Calculated properties

When GaMo4S8 (F-43m) is measured, the volume is 17.77 Å³/atom (diffraction). At the vdW-DF-cx level, GaMo4S8 [F-43m] shows an atomic volume of 17.5 A^3/atom. At the r²SCAN+D3 level, ilmenite NiTiO<sub>3</sub> (remark: with HSE06's ε∞) shows a NAC-corrected ω<sub>max</sub> at Γ of 805 1/cm. According to rVV10, BaMn2Sb2 [I4/mmm] has an atomic volume of 27.3 A^3/atom. According to GGA-PBEsol, KEuGeS<sub>4</sub> [P2<sub>1</sub>] (remark: without LO-TO splitting) has a maximum zone-center phonon frequency (no LO-TO splitting) of 401 1/cm.